Simulation summary

[GGA-PBE] PbAl2HfO6 (P4/mmm), at 2 GPa: computed band-gap energy = 2.26 eV
[HSE] InGa₃P₄ (P3m1): computed band-gap energy = 1.63 eV
[LAK] WMoS₂Te₂ (P3m1), uniaxial [1-100] strain of +1.6%: computed band-gap energy = 0.32 eV
[HSE] YScInN₃ (P3m1): computed band-gap energy = 2.26 eV
[r²SCAN] Ga2Al3P2As3 (Imm2): computed band-gap energy = 1.66 eV
[r2SCAN+rVV10] PbBr₂ (lead bromide) (Cmce) (remark: doubtful: a label or description may not fit the structure that was computed): computed band-gap energy = 2.84 eV; vs expt.: PbBr2 (Pnma): band gap 4.1 eV (8 K, two-photon excitation spectroscopy)
[GGA-PBEsol] TiMoRh₃Co₃ (P4mm): computed band-gap energy = 0.00 eV
[rev-vdW-DF2] Rb₂Pd₃Te₄ (Fddd), using the Rb₂Pd₃Se₄ cell parameters: computed band-gap energy = 0.00 eV